Simulation summary

Calculations on Ag₃PO₄ (R3c, rhombohedral) with HSE06 yield a theoretical maximum bandgap in the neighbourhood of the Fermi energy of 2.027 eV and a theoretical ε(lowest unoccupied) − ε(highest occupied) of 2.027 eV.

With r2SCAN, we obtain for InGa₆P₃As₄ (R3m, rhombohedral) a theoretical maximum bandgap in the neighbourhood of the Fermi energy of 1.086 eV and a theoretical ε(lowest unoccupied) − ε(highest occupied) of 1.086 eV.

Calculations on Ca incorporated on the Pb sublattice in UPbO₄ (Pbcm, orthorhombic) (1/4 substitution) with HSE06 yield a theoretical maximum bandgap in the neighbourhood of the Fermi energy of 3.259 eV and a theoretical ε(lowest unoccupied) − ε(highest occupied) of 3.259 eV.

Calculations on CdZnSe2 (Pmn21) with HSE06 yield a theoretical maximum bandgap in the neighbourhood of the Fermi energy of 1.818 eV and a theoretical ε(lowest unoccupied) − ε(highest occupied) of 1.818 eV. Experimentally, CdZnSe2 (alloy, F-43m) has a band gap of 2.1 eV (experimental value quoted from Adachi's 2009 compilation).

Calculations on SO₃ (P2₁/c, monoclinic) with HSE06 yield a theoretical maximum bandgap in the neighbourhood of the Fermi energy of 7.493 eV and a theoretical ε(lowest unoccupied) − ε(highest occupied) of 7.493 eV.

Calculations on Cd7ZnSe5Te3 (P3m1) with HSE06 yield a theoretical maximum bandgap in the neighbourhood of the Fermi energy of 0.925 eV and a theoretical ε(lowest unoccupied) − ε(highest occupied) of 0.925 eV.

Calculations on NaMnO₄ (P2₁/c, monoclinic) with HSE06 yield a theoretical maximum bandgap in the neighbourhood of the Fermi energy of 3.441 eV and a theoretical ε(lowest unoccupied) − ε(highest occupied) of 3.441 eV.

With DD-PBE0, we obtain for ZnTiN₂ (Pna2₁, orthorhombic) a theoretical maximum bandgap in the neighbourhood of the Fermi energy of 3.367 eV and a theoretical ε(lowest unoccupied) − ε(highest occupied) of 3.367 eV.